Computed values

AlAsGaSb in No. 156 by hybrid DFT (HSE06) → theoretical smallest direct gap 0.845 eV
AlIn4P3Sb2 in No. 160 by PET-OMat-S (machine-learned potential) → bulk modulus 49 GPa
fcc titanium, (110) biaxial strain, ε = +1.5% by DFT (PBEsol) → theoretical band gap 0.00 eV [lab value: unstrained Ti (P63/mmc): band gap = 0 eV (a metal, no gap)]
CGeSi2 in No. 6, (001) in-plane biaxial strain of -2.25%, no out-of-plane cell relaxation by DFT (PBE) → density of states within about 0.4 eV of the Fermi level 0.126 states/eV per atom, energy relative to the unstrained cell 14.77 meV/atom, mean in-plane stress, positive in tension -7.118 GPa
AgAuCo2In2 in No. 187 by PET-OMat-S (machine-learned potential) (remark: not the ground state) → lowest optical phonon at the zone centre (negative if imaginary) -49.19 cm⁻¹
KBr (potassium bromide) in No. 225, constrained to the KCl lattice by SCAN → theoretical smallest direct gap 5.555 eV [lab value: unstrained KBr (Fm-3m): band gap = 7.4 eV]
Al5As3InN3 in No. 156 by DFT (LDA) → density of states within about 0.4 eV of the Fermi level 0.196 states/eV per atom
MnB2ZrO6 in R-3 by mBJ → largest spin moment on one atom 4.691 μB